Calculated properties

Hf₂GeO₆ (space group I4/mmm) by LAK (remark: doubtful: it includes the strain energy of another functional's geometry) -> formation energy per atom -2.87 eV atom⁻¹
ordered NiSi₀.₅Ge₀.₅ (space group Pmc2₁) by WC (remark: doubtful: it includes the strain energy of another functional's geometry) -> formation energy per atom -0.45 eV atom⁻¹
In₂GaAlSb₄ (space group Cm) by revPBE+D3(BJ) (remark: doubtful: it includes the strain energy of another functional's geometry) -> formation energy per atom 0.02 eV atom⁻¹
Pb2ZrTiO6 (space group P4mm) by PBE -> formation energy per atom -2.46 eV atom⁻¹
rock-salt PbSe (space group Fm-3m), started as R3m by r²SCAN+rVV10+SOC -> formation energy per atom -0.57 eV atom⁻¹; vs experiment: formation enthalpy -102.9 kJ/mol (298 K)
ordered PtGe₀.₅Si₀.₅ (space group P2₁/m) by RPBE (remark: doubtful: it includes the strain energy of another functional's geometry) -> formation energy per atom -0.50 eV atom⁻¹
Ta₃MoS₇Se (space group P3m1) by SCAN (remark: doubtful: it includes the strain energy of another functional's geometry) -> formation energy per atom -1.09 eV atom⁻¹
Ba2ZrTe4 (space group I4/mmm) by PBEsol -> formation energy per atom -1.30 eV atom⁻¹
TiSiC₂ (space group P3m1) by revPBE (remark: doubtful: it includes the strain energy of another functional's geometry) -> formation energy per atom -0.16 eV atom⁻¹
PdNiSi₂ (space group Pmn2₁) by PET-OMat-S (machine-learned potential) -> formation energy per atom -0.45 eV atom⁻¹
Ba₂LaNbO₆ (space group C2/m) by PBEsol -> formation energy per atom -3.15 eV atom⁻¹
TiTaSe₄ (space group P3̄m1) by rev-vdW-DF2 -> formation energy per atom -0.97 eV atom⁻¹
V₄Ni₂O₉F₃ (space group Amm2) by PBE+U -> formation energy per atom -2.29 eV atom⁻¹
ScGa₃O₆ (space group R3) by LDA (remark: doubtful: it includes the strain energy of another functional's geometry) -> formation energy per atom -2.53 eV atom⁻¹
Ta₂O₅ (space group I4/mmm) by r²SCAN (remark: doubtful: it includes the strain energy of another functional's geometry) -> formation energy per atom -2.94 eV atom⁻¹; vs experiment: Ta2O5 (phase not stated): formation enthalpy -2100 kJ/mol (298 K)
RbNiAsO₄ (space group R3̄) by PBE+U -> formation energy per atom -1.79 eV atom⁻¹
LiPbTiH6 (space group P42/mmc) by PET-OMat-S (machine-learned potential) -> formation energy per atom 0.12 eV atom⁻¹
tetragonal SrHfO₃ by LDA -> formation energy per atom -3.72 eV atom⁻¹; vs experiment: SrHfO3 (Pnma): formation enthalpy -1784 kJ/mol, or -3.697 eV/atom (298 K, Kubaschewski's thermochemical tables)
HfSi₃C₂Ge₂ (space group P3m1) by rVV10 -> formation energy per atom 0.18 eV atom⁻¹
TiNiGeSi (space group Pmn2₁) by optB88-vdW -> formation energy per atom -0.32 eV atom⁻¹
In₃GaAlSb₅ (space group P1), P1 order with 47% unlike pairs by PBE -> formation energy per atom -0.13 eV atom⁻¹
TiNbAl₂ (space group P4/mmm) by PBE -> formation energy per atom -0.35 eV atom⁻¹
ordered Mg₀.₇₅Zn₀.₂₅S (space group P6̄m2) by PBE+D4 -> formation energy per atom -1.32 eV atom⁻¹
AlBSb₂ (space group P6̄m2) by PET-OMAD-S (machine-learned potential) (remark: doubtful: it includes the strain energy of another functional's geometry) -> formation energy per atom 1.00 eV atom⁻¹
ordered HfS₁.₇₅Se₀.₂₅ (space group P3m1) by SevenNet-l3i5+D3(BJ) (machine-learned potential) -> formation energy per atom -1.66 eV atom⁻¹
Nb₃Al₅ (space group Pmmm) by PET-OMAD-S (machine-learned potential) -> formation energy per atom -0.33 eV atom⁻¹
W₂NbC₃ (space group P3̄m1) by r²SCAN+D3(BJ) -> formation energy per atom -0.10 eV atom⁻¹
P2Se3 (space group P21/c) by revPBE+D3(BJ) (remark: doubtful: it includes the strain energy of another functional's geometry) -> formation energy per atom 0.00 eV atom⁻¹
MgTl2As2 (space group R-3m) by PET-MAD-S 1.6 (machine-learned potential) -> formation energy per atom -0.16 eV atom⁻¹
Eu3Pt4Ge16 (space group I4/mmm) by PBE+U -> formation energy per atom -0.39 eV atom⁻¹
AlGa3PAs3 (space group Pm) by PBE+D3(BJ) (remark: doubtful: it includes the strain energy of another functional's geometry) -> formation energy per atom -0.35 eV atom⁻¹
La₂TiVO₆ (space group Fm3̄m) by LDA -> formation energy per atom -3.44 eV atom⁻¹